{"formula": "SnTlCsF₆", "sg": "P312", "xc": "DFT (PBEsol)", "cell volume per atom [Å3/atom]": 23.4}
{"formula": "tetragonal PbTiO3", "sg": "P4mm", "case": "-1% biaxial strain in the (110) plane", "xc": "DFT (PBEsol)", "cell volume per atom [Å3/atom]": 12.5, "observed": "unstrained PbTiO3 (P4mm): volume = 12.68 Å³/atom (298 K, diffraction)"}
{"formula": "Mo₂Ti₂C₃", "sg": "C2/m", "case": "+0.75% biaxial strain in the (001) plane", "xc": "r2SCAN meta-GGA", "cell volume per atom [Å3/atom]": 11.4}
{"formula": "Zn₄CdSe₂Te₃", "sg": "R3m", "case": "-1% uniaxial strain along [1-100]", "xc": "HSE06 hybrid DFT", "cell volume per atom [Å3/atom]": 27.7}
{"formula": "Lu₂O₃", "sg": "P3̄m1", "case": "at 8 GPa", "xc": "DFT (PBEsol)", "cell volume per atom [Å3/atom]": 11.9, "observed": "Lu2O3 (I213) at ambient pressure: volume = 13.94 Å³/atom (diffraction)"}
{"formula": "MgS", "sg": "P4₂/mnm", "xc": "PET-OMat-S (machine-learned potential)", "cell volume per atom [Å3/atom]": 24.1, "observed": "MgS (Fm-3m): volume = 17.61 Å³/atom (diffraction)"}
{"formula": "Al₂TaHf", "sg": "Cmmm", "xc": "MS1", "cell volume per atom [Å3/atom]": 17.4}
{"formula": "AgRb₃I₂", "sg": "Immm", "xc": "DFT-LDA", "cell volume per atom [Å3/atom]": 44.0}
{"formula": "InGaAl3N5", "sg": "Imm2", "xc": "DFT (PBEsol)", "cell volume per atom [Å3/atom]": 11.5}
{"formula": "HfScNO₂", "sg": "I2₁2₁2₁", "xc": "MACE-MPA-0 (machine-learned potential)", "cell volume per atom [Å3/atom]": 12.4}
{"formula": "Au₂BaSiSe₄", "sg": "I222", "xc": "PET-MAD-S 1.6 (machine-learned potential)", "cell volume per atom [Å3/atom]": 27.4}
{"formula": "Sn₂Hf₂SeS", "sg": "P4mm", "xc": "N12", "cell volume per atom [Å3/atom]": 20.1}
{"formula": "Al₂ZnCuAu₂Hf₂", "sg": "P4̄m2", "xc": "DFT (PBEsol)", "cell volume per atom [Å3/atom]": 16.5}
{"formula": "ZrAl3-type InPd₃", "sg": "I4/mmm", "case": "-2% biaxial strain in the (100) plane", "xc": "OFR2", "cell volume per atom [Å3/atom]": 15.5}
{"formula": "Zn₃Cd₂S₃Se₂", "sg": "R3m", "xc": "DFT (PBEsol)", "cell volume per atom [Å3/atom]": 22.6}
{"formula": "CaMgRa₂Se₄", "sg": "P2/m", "xc": "r2SCAN meta-GGA", "cell volume per atom [Å3/atom]": 31.0}